Ti2MoCu (space group Fm-3m) by EAM (force field) → longitudinal speed of sound in a polycrystal 5.346 km/s, transverse speed of sound in a polycrystal 2.712 km/s, elastic Debye temperature 359.6 K
Ba2MoWO6 (space group Fm-3m) by DFT-PBEsol (remark: doubtful) → longitudinal speed of sound in a polycrystal 6.220 km/s, transverse speed of sound in a polycrystal 3.396 km/s, elastic Debye temperature 479.5 K
TiTa2Mo (space group Fm-3m) by DFT (r2SCAN) → longitudinal speed of sound in a polycrystal 4.687 km/s, transverse speed of sound in a polycrystal 2.164 km/s, elastic Debye temperature 282.1 K
KVBr6 (space group F-43m) by PET-OMat-S (machine-learned potential) → longitudinal speed of sound in a polycrystal 1.694 km/s, transverse speed of sound in a polycrystal 0.786 km/s, elastic Debye temperature 79.89 K
half-Heusler TiNiPb (space group F-43m) by EAM (force field) → longitudinal speed of sound in a polycrystal 3.490 km/s, transverse speed of sound in a polycrystal 0.975 km/s, elastic Debye temperature 117.9 K
BaSbO3 (space group Pm-3m), at 2 GPa by PET-OMAD-S (machine-learned potential) → longitudinal speed of sound in a polycrystal 5.784 km/s, transverse speed of sound in a polycrystal 3.294 km/s, elastic Debye temperature 443.6 K
V2TaC2 (space group C2/c), with the lattice vectors of Zr2TaC2 by DFT-PBEsol → longitudinal speed of sound in a polycrystal 4.178 km/s, transverse speed of sound in a polycrystal 3.101 km/s, elastic Debye temperature 407.9 K
Mn6FeGaN2 (space group Fm-3m) by MACE-MPA-0 (machine-learned potential) → longitudinal speed of sound in a polycrystal 5.516 km/s, transverse speed of sound in a polycrystal 3.195 km/s, elastic Debye temperature 479.9 K
CoAg5 (space group Cmmm) by DFT-PBEsol (remark: not the ground state) → longitudinal speed of sound in a polycrystal 4.099 km/s, transverse speed of sound in a polycrystal 1.905 km/s, elastic Debye temperature 254.8 K
Ba2MgSeO6 (space group Fm-3m) by MACE-MPA-0 (machine-learned potential) → longitudinal speed of sound in a polycrystal 5.935 km/s, transverse speed of sound in a polycrystal 3.394 km/s, elastic Debye temperature 475.7 K
Sc2RuPt (space group Fm-3m) by PET-MAD-S 1.6 (machine-learned potential) → longitudinal speed of sound in a polycrystal 4.728 km/s, transverse speed of sound in a polycrystal 2.406 km/s, elastic Debye temperature 313.9 K
Ti4Co3IrBi4 (space group P-43m) by PET-OMat-S (machine-learned potential) → longitudinal speed of sound in a polycrystal 4.414 km/s, transverse speed of sound in a polycrystal 2.311 km/s, elastic Debye temperature 288.3 K
V2Fe (space group I4/mmm) by DFT-PBEsol → longitudinal speed of sound in a polycrystal 6.838 km/s, transverse speed of sound in a polycrystal 3.408 km/s, elastic Debye temperature 499.6 K
B2NP (space group Pmn2_1) by DFT (r2SCAN) → longitudinal speed of sound in a polycrystal 12.65 km/s, transverse speed of sound in a polycrystal 8.141 km/s, elastic Debye temperature 1296 K
WZn7 (space group Fm-3m) by PET-OMAD-S (machine-learned potential) → longitudinal speed of sound in a polycrystal 4.310 km/s, transverse speed of sound in a polycrystal 2.184 km/s, elastic Debye temperature 302.0 K
TiIrGe (space group P-6m2) by DFT (LDA) → longitudinal speed of sound in a polycrystal 5.302 km/s, transverse speed of sound in a polycrystal 2.673 km/s, elastic Debye temperature 365.8 K [measured: TiIrGe (Pnma): Debye temperature 399 K (polycrystal, calorimetric, T^3 term of low-temperature specific heat)]
WCo3 (space group Pm-3n) by PET-OMat-S (machine-learned potential) → longitudinal speed of sound in a polycrystal 4.826 km/s, transverse speed of sound in a polycrystal 1.806 km/s, elastic Debye temperature 266.1 K
MnFePd3Ni3 (space group C2/m) by DFT-PBEsol → longitudinal speed of sound in a polycrystal 5.688 km/s, transverse speed of sound in a polycrystal 3.061 km/s, elastic Debye temperature 437.9 K
cubic Laves phase NbCo2 by PET-OMat-S (machine-learned potential) → longitudinal speed of sound in a polycrystal 6.166 km/s, transverse speed of sound in a polycrystal 3.474 km/s, elastic Debye temperature 493.9 K [measured: Debye temperature 495 K (MgCu2 type, calorimetric, extrapolated to 0 K)]
TiGa7 (space group Fm-3m) by SevenNet-l3i5 (machine-learned potential) → longitudinal speed of sound in a polycrystal 3.571 km/s, transverse speed of sound in a polycrystal 0.993 km/s, elastic Debye temperature 130.6 K
FeRu3 (space group I4/mmm) by DFT (r2SCAN) (remark: not the ground state) → longitudinal speed of sound in a polycrystal 6.186 km/s, transverse speed of sound in a polycrystal 3.320 km/s, elastic Debye temperature 466.9 K
SrCaNI (space group P6_3mc) by BEEF-vdW → longitudinal speed of sound in a polycrystal 4.259 km/s, transverse speed of sound in a polycrystal 2.450 km/s, elastic Debye temperature 274.2 K
SrNbSe3 (space group Pm-3m) by MACE-MPA-0 (machine-learned potential) → longitudinal speed of sound in a polycrystal 4.299 km/s, transverse speed of sound in a polycrystal 1.989 km/s, elastic Debye temperature 224.5 K
Cs2NaIrCl6 (space group Fm-3m) by SevenNet-l3i5 (machine-learned potential) → longitudinal speed of sound in a polycrystal 2.886 km/s, transverse speed of sound in a polycrystal 1.565 km/s, elastic Debye temperature 169.6 K
CaTlO3 (space group Pm-3m) by MACE-MPA-0 (machine-learned potential) → longitudinal speed of sound in a polycrystal 4.583 km/s, transverse speed of sound in a polycrystal 2.082 km/s, elastic Debye temperature 281.1 K
ZrCo5 (space group F-43m) by DFT (LDA) → longitudinal speed of sound in a polycrystal 6.125 km/s, transverse speed of sound in a polycrystal 3.090 km/s, elastic Debye temperature 454.4 K
Nb8AlCr3Mo4 (space group Pm-3m) by MACE-MPA-0 (machine-learned potential) → longitudinal speed of sound in a polycrystal 5.998 km/s, transverse speed of sound in a polycrystal 2.699 km/s, elastic Debye temperature 358.6 K
Sr2CoO3H (space group Immm) by DFT (r2SCAN) → longitudinal speed of sound in a polycrystal 5.871 km/s, transverse speed of sound in a polycrystal 3.545 km/s, elastic Debye temperature 507.6 K
Cs4Pd2Te3Se (space group C2/m), Cm ordering, 0% unlike pairs by DFT-PBEsol → longitudinal speed of sound in a polycrystal 2.333 km/s, transverse speed of sound in a polycrystal 0.954 km/s, elastic Debye temperature 98.08 K
Sc3Zn (space group Pm-3m) by MACE-MPA-0 (machine-learned potential) → longitudinal speed of sound in a polycrystal 5.021 km/s, transverse speed of sound in a polycrystal 2.821 km/s, elastic Debye temperature 336.8 K
Cu7Tl (space group Fm-3m) by GFN1-xTB (tight binding) → longitudinal speed of sound in a polycrystal 3.051 km/s, transverse speed of sound in a polycrystal 1.308 km/s, elastic Debye temperature 175.8 K
Cu5Co6Ga (space group Cmmm) by DFT-PBEsol → longitudinal speed of sound in a polycrystal 5.500 km/s, transverse speed of sound in a polycrystal 2.671 km/s, elastic Debye temperature 401.1 K